DFT results

(001)-oriented Sr3In2P4 surface (#58), film 4.3 angstroms in thickness | TASK | theoretical minimum direct band gap: 1.971 eV
(010)-oriented CuCd2InSe4 surface (#8), film 8.4 angstroms in thickness | HISS | theoretical minimum direct band gap: 2.079 eV; vs experiment: bulk CuCd2InSe4 (alloy, F-43m): band gap = 1.05 eV
(100)-oriented CuIrS2 surface (#12), film 11.7 angstroms in thickness | DFT (PBEsol) | theoretical minimum direct band gap: 0.761 eV
cubic NaO3Cl | HISS | theoretical minimum direct band gap: 8.592 eV
AgIn2Te3I (Cm), (010) surface, 6.7 Å film | DFT (PBEsol) | theoretical minimum direct band gap: 0.783 eV
CsHg2GaSe4, (001) film, thickness t ≈ 9 Å (ordered-cell indices) | r2SCAN meta-GGA | theoretical minimum direct band gap: 2.084 eV
TaIrO4 (C2/m), (100) surface, 17.8 Å film | HSE06 hybrid DFT | theoretical minimum direct band gap: 2.504 eV
(11-20)-oriented LuTlS2 surface (#166), film 5.8 angstroms in thickness | HSE06 hybrid DFT | theoretical minimum direct band gap: 1.980 eV
CaLaAgSe3 (#11) | r²SCAN+SOC | theoretical minimum direct band gap: 1.211 eV
AsS2 (#5), sheet, 2L | HSE06+D3 | theoretical minimum direct band gap: 3.281 eV | directional harmonic mean hole mass ⟨1/m_h*⟩⁻¹: 0.580 mₑ
Hf2S3Te (Pm), sheet, 1 layer | HSE06+D3 | theoretical minimum direct band gap: 0.708 eV
AcAt3, (0001) film, thickness ≈ 12 Å | HSE06 hybrid DFT | theoretical minimum direct band gap: 3.197 eV